Computed values

We ran r²SCAN, without spin-orbit coupling, over all directions on Cs2AgScBr6 (space group Fm-3m) and found that its electron effective mass m* is 5.95 mₑ.
We ran r²SCAN+U on zircon-type gadolinium orthovanadate and found that its volume is 13.8 Å3/atom. Measurements on it find a volume of 13.86 Å³/atom (293 K, diffraction).
When LiCuFeO4 (space group Imma) is calculated with r2SCAN, the shear modulus is 46 GPa and the Young's modulus of elasticity is 120 GPa.
When BaAg2MnV2O8 (space group P-3) is calculated with r²SCAN+U (remark: the magnetic order is undecided), the largest site-resolved magnetic moment is 4.18 μ_B, the magnetization is 0.30 T and the energy by which FM order is favored over the best competing order is 0.0 meV per magnetic atom.